Computed values

Crystal; Space group; Case; Method; Remark; Result; experiment
TiGeSi(010) slab; P21/c; d_slab = 4.9 Å; GGA-PBE; -; work function 3.78 eV; -
Ge2PbC3; P3m1; neutral Ge vacancy defect (Vac_Ge) (site 1 of 2), cell size N_atoms = 24; r²SCAN; -; "mean outward shift of the defect site's first shell of neighbours 0.262 Å; largest shift of a host atom 0.271 Å"; -
NdMn6SiGe5; P-6m2; -; MACE-MPA-0 (machine-learned potential); -; "shear modulus (Hill average) 78.75 GPa; Young's modulus (Hill average) 190.8 GPa; highest zone-centre vibration of the computed cell 307.0 cm⁻¹; energy of mixing from NdMn6Ge6 and NdMn6Si6 in the P6/mmm structure -7.277 meV/atom; Poisson's ratio (Hill average) 0.211; longitudinal speed of sound in a polycrystal 5.362 km/s"; -
CsSnICl2; P4/mmm; -; revTPSS; -; calculated band gap 0.48 eV; -
In2GaTe3; P-3m1; Ge substituting for Ga (Ge_Ga), 1/4 substitution; WC; -; density of states within about 0.4 eV of the Fermi level 0.442 states/eV per atom; -
AlSb(110) slab; -; d_slab = 4.4 Å; DFT-LDA; doubtful: it includes the strain energy of another functional's geometry; surface energy 0.60 J/m2; -
Ta2NbSi6; C222; -; GGA-PBEsol; doubtful: it includes the strain energy of another functional's geometry; formation energy -0.60 eV/atom; -
GaAlSb2; Cm; -; MACE-MPA-0 (machine-learned potential); -; volume 24.0 Å³/atom; -
brannerite-type CdV2O6; C2/m; -; HSEsol; -; calculated smallest direct gap 3.544 eV; -
ordered Sn0.125Si0.375Ge0.5; P-43m; -; GGA-PBE; -; "shear modulus (Hill average) 46.61 GPa; Young's modulus (Hill average) 112.7 GPa; energy of mixing from SnGe and SiGe in the F-43m structure 41.22 meV/atom"; -
Sn2GeSe6; P-31m; free-standing 2D crystal, layer count 1; HSE06@PBE; -; ionization potential 6.31 eV; -
Al2TeSe; -; sheet; GGA-PBE; -; calculated band gap 1.69 eV; -
nevskite (BiSe); P-3m1; neutral Se vacancy defect (Vac_Se) (site 1 of 3), selenium-rich, 36 atoms/cell; SevenNet-0+D3(BJ) (machine-learned potential); -; formation energy 1.69 eV; -
CrB-type NiB; -; -; GGA-PBE; -; density of states within about 0.4 eV of the Fermi level 0.333 states/eV per atom; -
HgBa2CuO4; P4/mmm; Cs substituting for Ba, 1 in 8; GGA-PBEsol; -; substitution energy 3.31 eV; -
ordered Sc0.75In0.25N; Cmmm; Al substituting for In (Al_In), 1/4 substitution; DFT-LDA; doubtful: it includes the strain energy of another functional's geometry; substitution energy -2.75 eV; -
NbCoTe2; -; sheet; revPBE; -; work function 4.29 eV; -
diamond cubic Si; Fd-3m; (110) surface, 13.6 Å film, hydrogen-capped; GGA-PBEsol; -; calculated smallest direct gap 0.816 eV; bulk Si (diamond, Fd-3m): smallest direct gap 3.4 eV (approximate)
ordered CdS0.5Se0.5(11-20) slab; P3m1; d_slab = 4.3 Å; HSE06@PBE; -; calculated band gap 3.06 eV; -
AlGaO3; Cm; -; GGA-PBEsol; -; volume 10.0 Å³/atom; -
PAsO4; Pnma; free-standing 2D crystal, layer count 1; GLLB-SC; -; calculated smallest direct gap 7.964 eV; -
V3S4(0001) slab; P63/m; d_slab = 4.8 Å; GGA-PBEsol; -; work function 4.67 eV; -
lonsdaleite-type Sn; -; -; PET-OMAD-S (machine-learned potential); -; volume 34.8 Å³/atom; Sn (I41/amd): volume 27.06 Å³/atom (298 K, diffraction)
2H-PbI2; P-3m1; sheet, 1 layer; r²SCAN+D3(BJ); -; electron effective mass 0.28 m_e; -